SiO2 (I41/amd); DFT-r2SCAN; volume per atom 8.5 Å³ per atom [observed: SiO2 (P3221): volume = 12.55 Å³/atom (diffraction)]